Compound & Symmetry & System & Functional & Remark & Volume [Å³/atom] & measured \\
\hline
tetragonal Sc$_5$P$_4$S & I4/mmm & at a pressure of 3 GPa & r²SCAN+rVV10 & - & 17.9 & - \\
monoclinic Pt$_6$TeSe$_7$ & Cm & - & rVV10 & - & 21.7 & - \\
Zr4CrN5 & R-3m & - & BEEF-vdW & - & 11.5 & - \\
Na2InGaSe4 & I-4 & - & N12-SX & - & 28.6 & - \\
tetragonal Li$_4$Sr$_4$Bi$_3$Sb & I4mm & -0.75% uniaxial strain parallel to [100] & DFT (PBEsol) & - & 28.0 & - \\
rhombohedral CaAu$_4$As$_2$ & R$\bar{3}$m & - & SOGGA & - & 18.9 & - \\
Na2HgF6 & Fm-3m & - & DFT-LDA & - & 13.1 & - \\
rhombohedral ZrTi$_3$S$_8$ & R$\bar{3}$m & - & HSE06+D3(BJ) & - & 19.4 & - \\
trigonal Ti$_9$In$_2$GaN$_3$ & P$\bar{3}$m1 & - & DFT (PBEsol) & - & 14.0 & - \\
CaAg2 & Imma & +1% biaxial strain in the (001) plane & DFT (PBEsol) & - & 22.5 & unstrained CaAg2 (Imma): volume = 23.05 Å³/atom (diffraction) \\
tetragonal LuSc$_2$ZnN & P4/mmm & - & r2SCAN meta-GGA & - & 17.8 & - \\
NbSn3S5Se3 & Cm & at 1 GPa & DFT (PBEsol) & - & 23.3 & - \\
cubic TiFePb$_2$O$_6$ & Fm$\bar{3}$m & - & r2SCAN meta-GGA & - & 11.9 & - \\
orthorhombic VPd$_2$Au & Cmcm & - & DFT (PBEsol) & not the ground state & 14.8 & - \\
rhombohedral zinc orthovanadate & R$\bar{3}$m & - & DFT (PBEsol) & - & 11.0 & - \\
trigonal YLuIn$_2$O$_6$ & P$\bar{3}$m1 & - & r2SCAN meta-GGA & - & 14.0 & - \\